DFT results

| formula | space group | system | experiment | theory | remark | result |
|---|---|---|---|---|---|---|
| V₅S₄ | I4/m | - | volume = 14.47 Å³/atom (diffraction) | r²SCAN | - | mean atomic volume 14.1 Å³/atom |
| In4BP3As2 | Imm2 | - | - | LDA | doubtful: the gap is so narrow that the bands may be crossed or inverted | computed band gap 0.09 eV |
| HfMnAu6 | C2/m | - | - | r²SCAN | - | bulk modulus 152 GPa |
| Be₂SnPbAs₄ | I4̄ | under an applied pressure of 1 GPa | - | r²SCAN | - | mean atomic volume 22.5 Å³/atom |
| MgHg₃Se₂Te₂ | Cmm2 | - | - | r²SCAN0 | - | computed minimum direct energy gap 1.471 eV; median of the energy distribution of optical transitions 4.954 eV |
| neptunium monophosphide | P6̄m2 | - | - | SevenNet-0 (machine-learned potential) | - | Debye temperature from elastic constants 218.2 K |
| BaY₂O₂ | I4/mmm | - | - | SevenNet-l3i5 (machine-learned potential) | doubtful: it relaxed to a cell whose proportions differ from the given one's by over 8% | bulk modulus 82 GPa |
| CdI2-type SiS2 | P-3m1 | +2.25% shear strain between [0001] and [1-100] | - | rev-vdW-DF2 | - | strain energy Es 0.305 meV/atom; τ 0.224 GPa |
| Ag₂Zn₃Tl₃ | R32 | - | - | vdW-DF-cx | - | mean atomic volume 20.2 Å³/atom |
| Ni₅Sn | Cmmm | ε_biax = +3% in the (001) plane | - | r²SCAN | - | strain energy Es 10.79 meV/atom; half-trace of the in-plane stress tensor (compression negative) 4.647 GPa |
| Cu₄Ni₂SiGeO₁₀ | Cm | - | - | OFR2 | - | magnetization M 0.34 μ_B/atom |
| PbGeAs2O8 | C2/m | on the lattice of BaGeAs2O8 | - | SevenNet-l3i5 (machine-learned potential) | - | Voigt–Reuss–Hill shear modulus 32.47 GPa; modulus of elasticity (Hill average) 80.30 GPa; ν_VRH 0.236; longitudinal sound speed in the polycrystalline material 4.251 km s⁻¹; transverse acoustic velocity vT in polycrystalline form 2.497 km s⁻¹; Debye temperature from elastic constants 335.5 K |
| SiI₃At | Pmn2₁ | under an applied pressure of 2 GPa | - | HSE06+D3 | - | a-axis lattice constant 8.236 Å; b 6.951 Å; unit-cell edge length c 6.668 Å; density ρ 5.384 g/cc; mean nearest-neighbour (NN) spacing 2.440 Å; distance from silicon to the closest atom in its first coordination shell 2.420 Å |
| C6H8O4 | P1 | +1.2% biaxial strain in the (010) plane | unstrained C6H8O4 (P1): volume = 9.21 Å³/atom (293 K, diffraction) | rVV10 | - | mean atomic volume 8.7 Å³/atom |
| PbGe3C2 | P3m1 | - | - | SG4 | - | computed band gap 0.00 eV |
| Ca4RuO6 | R-3c | -2.4% uniaxial strain along [0001], other dimensions held | - | HSE | - | magnetization M 0.18 μ_B/atom |
| carbon diselenide | P4₂/mnm | under an applied pressure of 6 GPa | - | r²SCAN+D3(BJ) | - | mean atomic volume 21.6 Å³/atom |
| B₄N₂PAs | Pmm2 | - | - | rev-vdW-DF2 | - | ΔEf -0.10 eV/atom |
| Cs₆AgAuSe₂ | P6̄m2 | - | - | TM | - | average electron effective mass 0.57 m_e |
| PbIn2Te4 | I422 | - | - | r²SCAN | - | average electron effective mass 0.17 m_e |
| Zn₃STe₂ | C222 | ε_biax = -0.75% in the (001) plane | - | r²SCAN | - | mean atomic volume 22.9 Å³/atom |
| Ni₈AgAu₃ | P6̄m2 | - | - | GGA-PBEsol | - | ΔEf 0.26 eV/atom |
| SrRh2O6 | P-31m | - | - | r²SCAN | - | ΔEf -1.36 eV/atom |
| C₁₀H₆O₆ | C2/c | under an applied pressure of 0.5 GPa | C10H6O6 (C2/c) at ambient pressure: volume = 10.47 Å³/atom (296 K, diffraction) | rVV10 | - | mean atomic volume 9.6 Å³/atom |
| CrTeBr | R3m | - | - | HSE | doubtful: it includes the strain energy of another functional's geometry | ΔEf -0.81 eV/atom |
| In₄Pd₆SnPb | C2/m | ε_biax = -0.5% in the (100) plane | - | PET-OMat-S (machine-learned potential) | - | strain energy Es 0.316 meV/atom; half-trace of the in-plane stress tensor (compression negative) -0.534 GPa |
| In4Ga2N5As | P3m1 | - | - | rev-vdW-DF2 | - | density of states N(E) averaged over approximately EF ± 0.4 eV 0.207 states/eV per atom |
| NbCo₂Ag | Fm3̄m | - | - | LAK | - | ΔEf 0.48 eV/atom |
| Bi4Se7S | Cm | -2.4% uniaxial strain along [010] | - | r²SCAN+rVV10 | - | hole conductivity effective mass (directional harmonic mean) 0.259 m_e |
| C₁₀H₁₀F₆ClN₂P | C2/m | - | - | r²SCAN+D3(BJ) | doubtful: the cell may not be fully relaxed | computed band gap 4.59 eV |
| As₄Te₃ | R3̄m | - | - | GGA-PBEsol | - | mean atomic volume 24.9 Å³/atom |
| Pd₂Cu₃Ni₂ | R3m | - | - | EAM (force field) | without LO-TO splitting | ω_max(Γ) 267 1/cm |